PBEsol run on monoclinic ordered Mg0.4Cd0.6Te (Cm, no. 8), Hg_Cd defect (site 2 of 3), 1 in 9 finished: computed widest gap near the Fermi level = 0.933 eV, computed gap between filled and empty levels = 0.933 eV; vs measured: Mg0.4Cd0.6Te (alloy, F-43m): band gap = 2.35 eV (film, 5 K)
PBE+D3(BJ) run on tetragonal ordered In0.5Al0.5Sb (I-42d, no. 122) finished: elastic constant C44 = 32.39 GPa, Poisson's ratio (Hill average) = 0.278, Vickers hardness (empirical estimate) = 3.769 GPa, longitudinal speed of sound in a polycrystal = 4.035 km/s, transverse speed of sound in a polycrystal = 2.236 km/s, elastic Debye temperature = 233.5 K
PBEsol run on ZrS2 (P21/c) finished: lattice constant a = 6.043 Å, lattice constant b = 6.346 Å, lattice constant c = 6.299 Å, density = 4.328 g/cm³, mean distance to the nearest neighbour = 2.521 Å, β of the conventional cell = 99.29 °; vs measured: ZrS2 (phase not stated): density = 3.87 g/cm³ (hexagonal)
HSE06 run on ScSbSe2Te, 2D sheet (remark: doubtful) finished: ionization energy = 6.48 eV
TPSS run on orthorhombic ordered Sn0.5Si0.5O2 (Fmmm, no. 69) (remark: doubtful: it includes the strain energy of another functional's geometry) finished: energy of formation = -2.06 eV/atom
PBE0@PBE run on orthorhombic ordered Ge0.5Si0.5O2 (C2221, no. 20), (110) facet, 14.9 Å film finished: electron affinity = 3.01 eV
LDA run on alpha-PtO2 (P-3m1, no. 164), 2D sheet, 2 layers finished: ionization energy = 7.41 eV
PBE run on cubic Mo4GaS8 finished: volume = 18.2 Å³/atom; vs measured: volume = 17.77 Å³/atom (diffraction)